Simulation summary

Formula, Symmetry, Case, Method, Remark, Result, lab value
cadmium aluminate, "P-42m, #111", fixed CdGa2O4 cell, DD-r2SCANH, -, theoretical smallest direct gap 5.225 eV, -
HfTiIr2Co2Ga2, P-4m2, on the lattice of HfMnIr2Co2Ga2, DFT (PBEsol), -, mean distance to the nearest neighbour 2.577 Å; mean distance from the Ti site to its 8 nearest neighbours 2.558 Å, -
trigonal barium disilicide, "P-3m1, #164", uniaxial strain ∥ [11-20]: -1.6%, vdW-DF-C09, -, volume 24.9 Å³ per atom, unstrained BaSi2 (P-3m1): volume = 25.20 Å³/atom (diffraction)
HfTa2VO8, "C222, #21", at 3 gigapascals, HSE06 hybrid DFT, -, largest spin moment on one atom 2.527 μB, -
Ag2PdF3Br, "Amm2, #38", -, DFT (PBEsol), doubtful, hole mass (harmonic mean over directions) 1.554 m_e, -
TiVO4, "I-4m2, #119", -, LAK, -, theoretical band gap 0.00 eV, -
HgMnH6, "C2/m, #12", -, PBEsol+DMFT, -, theoretical band gap 0.00 eV, -
Mn2Ga2Si, "P-3m1, #164", -, DFT-LDA, -, formation energy -0.18 eV per atom, -